Calculated properties

Compound, Symmetry, Case, Theory, Remark, Vacuum work function [eV], expt.
manganese(II) sulfide (MnS), No. 225, "(0 0 1)-oriented surface, film thickness 9.9 Å", DFT-LDA, not the ground state, 4.32, -
HfSiTa(0 1 0) surface, No. 38, film thickness 7.1 Å, GGA-PBE, -, 4.51, -
C11b niobium disilicide(1 0 0) surface, -, film thickness 8.2 Å, r²SCAN, -, 4.48, NbSi2 (P6222): work function = 4.19 eV (298 K)
GaLu2Mg(1 1 0) surface, No. 225, film thickness 7.5 Å, SCAN, -, 3.96, -
B2 nickel monoaluminide(1 1 0) surface, -, film thickness 6.1 Å, GGA-PBE, -, 4.56, "work function = 4.81 eV (CsCl structure (B2), (110) face, photoemission low-energy cutoff)"
bcc tantalum(1 1 1) surface, -, film thickness 9.6 Å, GGA-PBE, -, 3.86, "work function = 4 eV (single crystal, (111) face, linear temperature fit extrapolated to 0 K, thermionic emission)"
Ni3Sn(0001) surface, No. 194, film thickness 8.4 Å, RPBE, -, 4.57, -
Pt2Si3(0001) surface, No. 194, film thickness 18.0 Å, GGA-PBEsol, -, 4.32, -
FeSi-type RhSn(0 0 1) surface, -, film thickness 10.2 Å, DFT-LDA, -, 4.67, -
CuNi3(1 1 1) surface, No. 221, film thickness 10.1 Å, GGA-PBEsol, -, 5.18, -
rock-salt yttrium bismuthide(0 0 1) surface, -, film thickness 9.5 Å, GGA-PBE, -, 3.77, -
GaIn2S3Se, No. 156, "2D slab, layer count 2", DFT-LDA, doubtful, 4.67, -
scheelite-type yttrium chromate(V), -, "(0 0 1)-oriented surface, film thickness 11.1 Å", GGA-PBEsol, -, 4.84, -
CHf2NTi2(0 1 0) surface, No. 65, film thickness 11.4 Å, GGA-PBE, -, 3.49, -
FeMn2Sn(1 0 0) surface, No. 40, film thickness 6.3 Å, DFT-LDA, -, 4.77, -
TaW3, Fm-3m, "(110) surface, 4.5 Å film", GGA-PBEsol, -, 4.62, -
ReSTe(0 0 1) surface, No. 216, film thickness 15.3 Å, HSE, -, 4.85, -
GaSbSe2Te, No. 160, "2D slab, layer count 2", GGA-PBE, doubtful, 4.16, -
tungsten phosphide (WP), No. 186, "(10-10)-oriented surface, film thickness 5.2 Å", GGA-PBEsol, -, 4.87, -
β-MnO2, P42/mnm, "(001) surface, 7.2 Å film", GGA-PBE, not the ground state, 5.56, "MnO2 (β, P42/mnm): work function = 5.38 eV (pyrolytic, high vacuum after heat treatment)"
TaMoN2, P-3m1, "(10-10) surface, 5.0 Å film", GGA-PBE, -, 4.63, -
copper (Cu), -, "(111) thin film, approximately 10 Å thick, with Ni on the outermost Cu sites", GGA-PBEsol, -, 5.30, -
tantalum disulfide (TaS2), -, 2D slab, r²SCAN, -, 5.18, -
rock-salt lead(II) sulfide(1 1 0) surface, -, film thickness 6.3 Å, GGA-PBEsol, -, 4.31, PbS (Fm-3m): work function = 4.8 eV
Mn3Sn(0001) surface, No. 194, film thickness 4.2 Å, GGA-PBEsol, -, 4.52, -
Al6HfNb(0 1 0) surface, No. 12, film thickness 3.9 Å, GGA-PBE, -, 4.16, -
Pd, -, "(001) film, about 10 Å thick, with Cu for the outermost Pd", GGA-PBEsol, -, 4.59, -
Ag3Sb, Pmmn, "(100) surface, 9.8 Å film", GGA-PBE, -, 4.36, -
CoCuNiRu(1 0 0) surface, No. 119, film thickness 7.1 Å, GGA-PBE, -, 5.00, -
N2TiZr(11-20) surface, No. 187, film thickness 6.1 Å, GGA-PBEsol, -, 3.58, -
Ag2Cd(0 0 1) surface, No. 71, film thickness 18.0 Å, GGA-PBE, -, 4.05, -
NbSi4Ti(1 1 0) surface, No. 22, film thickness 4.1 Å, GGA-PBE, -, 4.15, -